DFT results

r²SCAN+D4 predicts that orthorhombic SiS2 (Ibam) has a cell volume per atom of 25 Å³ per atom. As measured, SiS2 (Ibam) has a volume of 24.65 Å³/atom (diffraction).

revTPSS predicts that MnYO3 (P63cm, #185) has an enthalpy of formation of -2.7 eV/atom.

AFQMC, under hydrostatic pressure predicts that chalcopyrite CuAlS2 (I-42d) (on the r2SCAN structure) (remark: in a supercell of 8 atoms, carried to the infinite crystal by the RPA) has a bulk modulus B of 87 GPa. Measurements on CuAlS2 (I-42d) find a bulk modulus of 99 GPa (chalcopyrite).

PBEsol with ACBN0's U's predicts that VPbO3Cl (Pnma, #62) (lattice parameters and atomic positions from r2SCAN+rVV10) has a calculated bandgap energy of 1.6 eV. Measurements on it find a band gap of 2.25 eV (powder, diffuse reflectance).

r²SCANh predicts that monoclinic WO2 has a lattice parameter a of 5.541 Å, a unit cell dimension b of 4.908 Å, a cell parameter along the c axis of 5.662 Å and a lattice angle β of 120.91 degrees. Experiment gives it a = 4.86, c = 2.77 Å (distorted rutile, rutile-type subcell of distorted form, on the paper's own axes).

DFT-HSE06 gives rhombohedral CsGeBr3 (R3m) (on the r2SCAN+rVV10 structure) a calculated minimum vertical gap between the valence and conduction bands of 1.53 eV.

optB86b-vdW gives langasite-type TaGa3Ca3Si2O14 a rigidity modulus μ of the isotropic aggregate of 38.2 GPa, a polycrystalline elastic modulus E of 103 GPa, an isotropic Poisson ratio ν of 0.342, an elastic stiffness c11 of 153 GPa, an elastic stiffness c12 of 75.4 GPa and an elastic stiffness c13 of 77.9 GPa. Measurements on it find a C11 of 152 GPa (langasite type, single crystal, 298 K, resonance-antiresonance), a C12 of 74.6 GPa (296 K, at constant electric field) and a C13 of 70.6 GPa (4.2 K, ultrasonic pulse-echo).

vdW-DF3-opt2 predicts that ZnCs2Ge3Te8 (P212121, #19) has a lattice parameter a of 8.156 Å, a unit cell dimension b of 12.981 Å and a cell parameter along the c axis of 18.805 Å. Experimentally, ZnCs2Ge3Te8 (P212121) has a = 8.134, b = 13.114, c = 18.826 Å (293 K, diffraction, on the paper's own axes).

BLYP predicts that LaB6 (Pm-3m, #221) has an elastic stiffness c33 of 444 GPa, an elastic stiffness c44 of 87.7 GPa and an elastic stiffness c66 of 87.7 GPa. As measured, it has a C44 of 84 GPa (single crystal, 200 K, ultrasonic).

HSE06+D3 predicts that tetragonal BaC2 (I4/mmm, #139) has a calculated bandgap energy of 2.8 eV.

vdW-DF-cx gives Tl3AsS4 fangite a cell volume per atom of 27 Å³ per atom. In experiments on Tl3AsS4 (Pnma), the volume is 27.39 Å³/atom (diffraction).

r²SCAN+D4 predicts that 211 MAX phase AlCr2C has a bulk modulus B of 171 GPa. Experiment gives it a bulk modulus of 138 GPa (polycrystal, ultrasonic speeds of sound).

DFT-PBEsol predicts that B2 ScPt (Pm-3m) has a lattice parameter a of 3.260 Å. When it is measured, a = 3.268 Å.

B3LYP predicts that orthorhombic GeS (remark: of the electrons alone, at long wavelengths) has a refraction index of 2.44 and a double refraction of 0.546. As measured, GeS (Pnma) has a refractive index of 3.267 (at 589 nm).

r²SCANh gives löllingite-type RuAs2 (r2SCAN-optimized structure) a calculated minimum vertical gap between the valence and conduction bands of 1.50 eV.

HSEsol gives GaBa2Se4 (P21/c, #14) an enthalpy of formation of -1.6 eV/atom.

G0W0 from r²SCAN with spin-orbit coupling gives MnWO4 (P2/c) (on the r2SCAN+U structure) a calculated bandgap energy of 3.1 eV.

vdW-DF2, under hydrostatic pressure predicts that chalcopyrite GaCuS2 has a bulk modulus B of 60 GPa. Measurements on GaCuS2 (I-42d) find a bulk modulus of 96 GPa.

revPBE predicts that AgInTe2 (I-42d) has a lattice parameter a of 6.647 Å and a cell parameter along the c axis of 13.119 Å. Experimentally, AgInTe2 (I-42d) has a = 6.42, c = 12.59 Å (chalcopyrite, 298 K).

rVV10 gives CsCl-type IrLu a cell volume per atom of 19 Å³ per atom. As measured, it has a volume of 18.46 Å³/atom (diffraction).

PBE+D3 gives hydroxyl topaz (Al2SiO6H2) (Pnma, #62) a lattice parameter a of 9.001 Å, a unit cell dimension b of 8.565 Å and a cell parameter along the c axis of 4.678 Å.

PBE+D3 predicts that Be2SiO4 (R-3, #148) has an enthalpy of formation of -2.8 eV/atom. Experiment gives it a formation enthalpy of -2145.6 kJ/mol (phenakite, 298.15 K).

rev-vdW-DF2 predicts that C15 Pt2Nd has an enthalpy of formation of -1.1 eV/atom. In the lab, Pt2Nd (Fd-3m) shows a formation enthalpy of -293.8 kJ/mol (powder, direct synthesis calorimetry).

SCAN predicts that rocksalt YN (Fm-3m, #225) has a lattice parameter a of 4.887 Å. Experimentally, it has a = 4.894 Å (powder).

rev-vdW-DF2 gives RuGa2 (Fddd) an enthalpy of formation of -0.4 eV/atom. Experiment gives it a formation enthalpy of -123 kJ/mol (give or take 0.017, by direct synthesis calorimetry).

AM05 predicts that hexagonal FeGe (P6/mmm) has a spin magnetic moment of Fe of 1.39 Bohr magnetons. Measurements on it find an ordered moment of 1.7 μB (hexagonal, for Fe, neutron diffraction).

SCAN predicts that Pb2Nb2O15Se4 (C2/c, #15) has an enthalpy of formation of -1.6 eV/atom.

HSEsol gives Mo2Ag2O7 (P-1, #2) an enthalpy of formation of -1.5 eV/atom.

DFT-PBEsol gives beta-AlK3F6 (I4/m, #87) an enthalpy of formation of -3.2 eV/atom. Experiment gives AlK3F6 (I41/a) a formation enthalpy of -3326.3 kJ/mol (298 K).

r²SCAN+D3 predicts that sursassite Mn2Al3Si3O14H3 (remark: D3 may have made this false) has an elastic stiffness c33 of 291 GPa, an elastic stiffness c44 of 69.0 GPa and an elastic stiffness c66 of 94.3 GPa.

DFT-PBE gives mullite-type Fe4Bi2O9 a cell volume per atom of 14 Å³ per atom. As measured, it has a volume of 13.43 Å³/atom (diffraction).

DFT-PBE predicts that skutterudite RhAs3 has a rigidity modulus μ of the isotropic aggregate of 73.0 GPa, a polycrystalline elastic modulus E of 181 GPa, an isotropic Poisson ratio ν of 0.241, an elastic stiffness c11 of 221 GPa, an elastic stiffness c12 of 64.0 GPa and an elastic stiffness c13 of 64.0 GPa.